1. orthorhombic Pt₂GaSb (Pmn2₁), biaxially strained by +2.4% in the (001) plane: DFT-PBEsol cell parameter a 3.916 Å, b 6.150 Å, c-axis length 5.972 Å, density 13.43 g/cm³, mean nearest-neighbour distance 2.605 Å, minimum first-shell coordination distance d_min of Sb 2.688 Å
2. tetragonal Nb₃Ga₂ (P4/mbm): DFT-PBE cell parameter a 6.946 Å, c-axis length 3.516 Å, density 8.186 g/cm³, mean nearest-neighbour distance 2.593 Å; vs experiment: a = 6.922, c = 3.5 Å (diffraction)